Calculated properties

At the r2SCAN level, a (10-12) slab of C14 Laves phase TaFe$_2$ shows a surface energy σ of 3.03 J/m^2.

According to diffusion Monte Carlo on cohesion (with LDA's fixed nodes), rock-salt CaSe (space group Fm-3m) has an E$_{coh}$ (DMC) of 4.55 eV per atom. Experiment gives it a cohesive energy of 185 kcal/mol (six-coordinate structure).

At the r2SCAN level, Sr$_3$ScInSb$_4$ (space group P-4m2) shows an average volume per atom of 32.4 Å3/atom.

At the r2SCAN level, Nb3Mn3ZnSi2 (space group P-62m) shows a highest magnetic moment on any atom of 3.30 Bohr magnetons, a magnetic polarization J of 0.72 T, an abs((N_↑ − N_↓)/(N_↑ + N_↓)) at E$_F$ of 24 % and an energy change from FM to the most stable non-FM ordering of 31 meV per magnetic atom.

At the r2SCAN level, a (10-10) slab of Nb$_2$Mn$_3$Si (space group P6$_3$/mmc) shows an electron work function of 4.37 eV.

At the r2SCAN level, ZrTi2Fe (space group Cmcm) shows an average volume per atom of 17.1 Å3/atom.

According to r2SCAN, Cu2O3 (space group Cmmm) has a formation energy of -0.55 eV per atom.

According to PBEsol+DMFT at 600 K with U = 7.2 eV, J = 0.88 eV and a fixed double counting, La2FeNiSi2 (space group P4/nmm) (u: 7.2, j: 0.88, double counting: fixed, kelvin: 600) has a magnetic-ion share of the DMFT DOS at the gap edge where that share is smaller (0 if gapless or if a wide band sets the gap) of 0.00 %.

At the r2SCAN level, Ta$_2$MoN$_5$ (space group C2/m) shows a formation energy of -0.92 eV per atom.

According to r2SCAN+rVV10, AuRuF$_7$ (space group P2$_1$) has a highest magnetic moment on any atom of 1.53 Bohr magnetons, a magnetic polarization J of 0.00 T and an energy change from FM to the most stable non-FM ordering of -25 meV per magnetic atom.

According to r2SCAN+rVV10, CoIr$_2$S$_5$ (space group I-4) has a crystal density of 7.04 g/cm³, a formation energy with respect to competing phases of 115 meV/atom, a crystal binding energy relative to isolated atoms of 4.87 eV per atom and a DOS at the Fermi level of 0.29 per eV per atom.

At the r2SCAN level, Tm2S3 (space group P63/mcm) (remark: 4f moments left out) shows a net spin moment of 0.00 Bohr magnetons per atom.

According to r2SCAN, Sr$_3$LaWN$_5$ (space group P2$_1$/c) has an average volume per atom of 18.2 Å3/atom.

According to r2SCAN, double perovskite Nd2ZnIrO6 has a crystal density of 8.69 g/cm³ and a formation energy with respect to competing phases of 17 meV/atom.

At the PBEsol level, Zr$_4$TaWTc$_4$C$_5$ (space group Pma2) shows a B$_0$ of 270 GPa.

According to r2SCAN, Ta2Zn4N (space group I4122) has a crystal density of 11.12 g/cm³, a formation energy with respect to competing phases of 216 meV/atom, a crystal binding energy relative to isolated atoms of 4.05 eV per atom and a DOS at the Fermi level of 0.34 per eV per atom.

At the r2SCAN level, rock-salt CaS shows a crystal density of 2.59 g/cm³, a formation energy with respect to competing phases of -399 meV/atom and a crystal binding energy relative to isolated atoms of 4.98 eV per atom. Measurements on it find a density of 2.61 g/cm³ and a cohesive energy of 4.85 eV per atom (rock-salt).

At the r2SCAN+rVV10 level, MnCu$_4$C$_2$S$_2$ (space group P1) shows a formation energy of -0.24 eV per atom.

At the r2SCAN level, CaSc2O4 (space group Pmmn) shows a theoretical bandgap of 4.12 eV.

At the r2SCAN level, V2ZnSi3 (space group C2) shows a formation energy with respect to competing phases of 59 meV/atom and a DOS at the Fermi level of 0.49 per eV per atom.

At the r2SCAN level, TaSn (space group R-3m) shows a formation energy of 0.00 eV per atom.

At the r2SCAN+rVV10 level, La2ZnNiS6 (space group P4/mnc) shows a formation energy of -1.37 eV per atom.

At the r2SCAN level, ScLaSr3N4 (space group P-1) shows an average volume per atom of 19.5 Å3/atom.

According to PBEsol, Sb$_2$Te$_3$ (space group R-3m) has an average volume per atom of 31.5 Å3/atom. As measured, Sb2Te3 (R-3m) has a volume of 31.97 Å³/atom (302 K, diffraction).